Crystal & Symmetry & System & Theory & Remark & Result & measured \\
\hline
LiI & P-3m1 & - & r²SCAN+D3(BJ) & without LO-TO splitting & highest Γ-point phonon frequency 297 cm⁻¹ & LiI (Fm-3m): highest zone-centre phonon 144 cm⁻¹ (film, far-infrared transmission) \\
C2 Ta1 Ti3 & P$\bar{3}$m1, trigonal & - & r2SCAN & - & crystal density 7.271 g/cm3; average nearest-neighbor distance ⟨d$_{NN}$⟩ 2.131 Å; unit-cell parameter a 6.127 Å; lattice constant c 4.897 Å; average distance d$_{avg}$ from Ti to the 3 nearest atoms 2.132 Å; average distance d$_{avg}$ from Ta to the 3 nearest atoms 2.149 Å & - \\
O1 Y3 Zr1 & Pm$\bar{3}$m, cubic & - & PET-OMAD-S (machine-learned potential) & - & atomic volume 21.9 Å3/atom & - \\
zircon-type HfSiO$_4$ & - & - & mBJ & - & computed direct band gap 7.367 eV & - \\
Cd2Zn3O5 & R3m & - & PBE0 & - & computed electronic band gap 2.16 eV & Cd0.4Zn0.6O (alloy, wurtzite, P63mc): optical gap 2.95 eV (direct, electrodeposited polycrystalline film, optical transmission) \\
Ca1 F6 Fe1 In1 & P312, trigonal & - & SevenNet-l3i5 (machine-learned potential) & without LO-TO splitting & highest Γ-point phonon frequency 457 cm⁻¹ & - \\
ordered HgSe$_{0.6}$Te$_{0.4}$ & Imm2, orthorhombic & - & r²SCAN+D3(BJ) & - & computed electronic band gap 0.00 eV & - \\
Co3 Si1 & Pm$\bar{3}$m, cubic & +1.5% equibiaxial strain in (111), other strain components zero & SevenNet-l3i5 (machine-learned potential) & without LO-TO splitting & highest Γ-point phonon frequency 284 cm⁻¹ & - \\
Mg6 O7 Zn1 & I4/mmm, tetragonal & - & HSEsol & - & computed electronic band gap 4.65 eV & - \\
Rb1 Se4 Tl1 Y2 & P$\bar{6}$m2, hexagonal & - & PBEsol & - & E$_{form}$ -1.56 eV/atom & - \\
La1 Mn2 Os2 P4 Y1 & C222, orthorhombic & - & r2SCAN & without LO-TO splitting & highest Γ-point phonon frequency 468 cm⁻¹ & - \\
HgGa4As4S & R3m & - & HSE06 & - & computed electronic band gap 1.13 eV & - \\
Ca1 Cd1 S3 Zn1 & Cm, monoclinic & - & MS0 & - & hole effective mass (harmonic mean over directions) 0.704 m_e & - \\
Cd2 Sc1 & P6/mmm, hexagonal & - & HSE06 & - & atomic volume 22.0 Å3/atom & - \\
CuGaC4N4 & P-43m & - & vdW-DF-cx & - & computed electronic band gap 3.35 eV & - \\
MgCd2C3N6 & C2/m & - & PET-OMAD-S (machine-learned potential) & - & G$_H$ 25.03 GPa; E$_{VRH}$ 69.03 GPa; maximum zone-centre phonon frequency ω$_{max}$ of the modelled cell 2055 cm⁻¹; mixing energy relative to MgCN$_2$ and CdCN$_2$ in the R$\bar{3}$m structure 0.305 meV per atom; VRH Poisson's ratio 0.379; longitudinal sound velocity v$_l$ (polycrystalline) 5.559 km/s & - \\